According to B3LYP, natisite-type Li$_2$TiGeO$_5$ (remark: of the electrons alone, at long wavelengths) has a refraction index of 1.81 and a birefringence of 0.0728.
According to PBE+D3, PdPb2 (space group I4/mcm) has a lattice parameter a of 6.918 Å and a unit-cell edge length c of 5.823 Å. Measurements on it find a = 6.835, c = 5.821 Å (Fe2B type).
According to HSE06, corrected for spin-orbit coupling, ferroelectric Sn$_2$P$_2$S$_6$ (remark: it relaxed far from the starting structure) has a computed E$_g$ (direct) of 2.96 eV.
At the r2SCAN level, Ba$_3$Er$_2$P$_4$S$_{16}$ (space group Pbcn) shows a lattice parameter a of 19.248 Å, a cell parameter along the b axis of 10.315 Å and a unit-cell edge length c of 12.658 Å. Experimentally, Ba3Er2P4S16 (Pbcn) has a = 19.078, b = 10.241, c = 12.568 Å (293 K, diffraction, on the paper's own axes).
According to rVV10, chalcopyrite CdSnP$_2$ has a mean atomic volume of 26.5 Å³ per atom.
At the LAK level, GaF$_3$ (space group R-3c) shows a lattice parameter a of 4.926 Å and a unit-cell edge length c of 13.198 Å. Experiment gives it a = 5, c = 12.97 Å (VF3 type).
According to r²SCAN+D4, alpha-MoO3 (space group Pnma) (remark: the highest of several in any direction) has a wavenumber of the LO mode at the zone centre of 1064 1/cm.
According to G₀W₀@r²SCAN, RuIn$_3$ (space group P4$_2$/mnm) (on the r2SCAN structure) has a computed band gap of 0.49 eV.